Calculated properties

tetragonal Na2GeMoN4 (I-4, no. 82), [001] axis strained by +1.6%, remaining dimensions unchanged; HSE; calculated band gap 2.8 eV
tetragonal CuAuSn (I4/mmm, no. 139), (001) biaxial strain, ε = +0.5%; HSE (remark: without LO-TO splitting); highest Γ-point phonon frequency 172 cm^-1
monoclinic In2AlBi3 (Cm, no. 8); r²SCAN (remark: without LO-TO splitting); highest Γ-point phonon frequency 195 cm^-1
orthorhombic LaGaO3 (Pnma), +1.2% shear strain between [100] and [010]; BEEF-vdW; calculated minimum direct energy gap 3.363 eV [measured: unstrained LaGaO3 (orthorhombic perovskite, Pnma): band gap = 4.4 eV]
tetragonal Ca2ScTaO6 (P4/mmm, no. 123); GGA-PBEsol (remark: doubtful); direction-averaged hole mass m_h (harmonic mean) 0.748 m_0
rhombohedral Li3BaSr2P3 (R32, no. 155); GAM; ΔH_f -0.5 eV atom⁻¹
BaAl2Ga2 (I4/mmm); GGA-PBEsol; calculated band gap 0.0 eV
rhombohedral BaSrS2O8 (R-3, no. 148), 15 GPa; MN15-L; calculated minimum direct energy gap 7.583 eV
tetragonal ordered Nb0.75Ta0.25Mo (P4/mmm, no. 123); HISS; density of states N(E) averaged over approximately E_F ± 0.2 eV 0.560 states/eV per atom
Ag2Zn (I4/mmm), -1.2% biaxial strain in the (100) plane; MACE-MPA-0 (machine-learned potential); cell volume per atom 17 Å^3/atom
trigonal Li2GeF6 (lithium hexafluorogermanate) (P-31m, no. 162); TM; cell volume per atom 10 Å^3/atom [measured: Li2GeF6 (P321): volume = 10.48 Å³/atom (diffraction)]
trigonal GaAl3P3As (P3m1, no. 156); WC; calculated band gap 1.4 eV
rhombohedral Mg2HgZn2Te5 (R3m, no. 160), [0001], [11-20] shear strain component = +4.5%; PET-OMAD-S (machine-learned potential) (remark: without LO-TO splitting); highest Γ-point phonon frequency 276 cm^-1
cubic ordered Mg0.25Cd0.75Se (P-43m, no. 215); GGA-PBEsol; calculated band gap 1.0 eV
tetragonal Na4Be4AsP3 (I4mm, no. 107); r2SCAN+D4; frequency of the lowest Γ-point optical mode (negative values denote imaginary frequencies) 142.3 cm^-1; direction-averaged optical dielectric constant 6.814; polarization-averaged long-wavelength refractive index 2.610
V5TaIr2 (P-4m2); GGA-PBEsol; electron-phonon resistivity at 300 K 27 μΩ·cm
tetragonal Ba2FeO2F2 (I4/mmm, no. 139), using the Sr2FeO2F2 cell parameters; PBEsol+SOC; density of states N(E) averaged over approximately E_F ± 0.2 eV 0.314 states/eV per atom; maximum spin magnetic moment on a single atom 2.894 μ_B; largest absolute orbital contribution to an atom's magnetic moment 0.037 μ_B
rhombohedral boron nitride; HSE06+BSE; E_b (lowest direct exciton) 0.843 eV; spectral position of the lowest-energy bright exciton 5.158 eV; RI at 589 nm (incl. excitons) 2.208 [measured: BN (hexagonal, P63/mmc): exciton binding energy = 150 meV (approximate); BN (phase not stated): refractive index = 2.1 (long-wavelength electronic limit)]
cubic CsO4I (F-43m, no. 216); HSE06+BSE; E_b (lowest direct exciton) 3.468 eV; spectral position of the lowest-energy bright exciton 2.676 eV
orthorhombic MgZn4SeTe4 (Imm2, no. 44); TASK; calculated minimum direct energy gap 2.705 eV
MgMoN2 (P63/mmc), +2% uniaxial strain along [0001]; TPSS; calculated band gap 0.9 eV
BaHgGa2Al (I-4m2); HSE (remark: without LO-TO splitting); highest Γ-point phonon frequency 226 cm^-1
monoclinic Rb2ThAu2Se4 (C2/m, no. 12); GGA-PBEsol; cell volume per atom 28 Å^3/atom
rhombohedral BaMgAu2 (R-3m, no. 166); BEEF-vdW; ΔH_f -0.7 eV atom⁻¹